Formula, Space group, System, Theory, Remark, Result, measured
rhombohedral perovskite LaAlO3, -, -, PBEsol, -, a-axis length 5.353 Å; c 13.05 Å; crystallographic density Dx 6.580 g cm⁻³; nearest-neighbor distance averaged over all atoms 2.016 Å; closest atom–atom distance 1.899 Å, "a = 3.792 Å (pseudocubic perovskite, single crystal, pseudocubic cell), density 6.532 g/cm³ (perovskite, from unit-cell volume)"
TiMoS4, P-6m2, "Fe substituting for Mo, 1 in 4", rev-vdW-DF2, -, a-axis length 3.240 Å; c 11.98 Å; average distance from the dopant site to its 6 nearest neighbors 2.321 Å; ΔV_atom/V_atom -1.037 %, -
cubic perovskite SrTiO3, -, "tantalum dopant on a titanium site, 1 in 8", r2SCAN, -, a-axis length 3.925 Å; average distance from the dopant site to its 6 nearest neighbors 1.966 Å; ΔV_atom/V_atom 1.389 %, -
alpha-GaN, -, -, PBEsol, -, a-axis length 3.184 Å; c 5.188 Å, "a = 3.19, c = 5.189 Å"
Hf2MoSiC4, P3m1, -, PBEsol, -, a-axis length 3.381 Å; c 10.91 Å, -
tetragonal Ti2TaAl5, P4/mmm, -, PBEsol, -, a-axis length 3.908 Å; c 8.256 Å, -
monoclinic TaNbO5, P2/m, "arsenic dopant on an oxygen site (site 5 of 6), 10% As", r2SCAN, doubtful, a-axis length 5.574 Å; ΔV_atom/V_atom 2.649 %, -
LiPO2H2, C2/m, -, PBE+D3(BJ), -, a-axis length 9.433 Å; b-axis lattice constant 5.257 Å; c 6.215 Å; crystallographic density Dx 1.650 g cm⁻³; nearest-neighbor distance averaged over all atoms 1.537 Å; interaxial angle β in the conventional cell 110.0 °, "a = 9.356, b = 5.311, c = 6.543 Å (293 K, on the paper's own axes)"
trigonal MgGeN2, P3m1, under +1.6% of biaxial strain in the (0001) plane (on the ordered crystal's own axes), PBEsol, -, a-axis length 3.260 Å; c 5.326 Å, -
orthorhombic Rb2SnBr3Cl3, Fmm2, -, r2SCAN, -, a-axis length 10.42 Å; b-axis lattice constant 10.53 Å; c 10.54 Å, -
hexagonal ordered AlSe0.5S0.5, P-6m2, "bromine dopant on a selenium site, 1 in 8", PBE+D3(BJ), -, a-axis length 3.628 Å; c 16.06 Å; average distance from the dopant site to its 3 nearest neighbors 2.637 Å; ΔV_atom/V_atom -0.339 %, -
tetragonal HfC, I4/mmm, "phosphorus dopant on a carbon site, under +1% of biaxial strain in the (001) plane, 12.5% P", PBEsol, -, a-axis length 3.289 Å; c 4.703 Å; average distance from the dopant site to its 6 nearest neighbors 2.423 Å; ΔV_atom/V_atom 2.384 %, -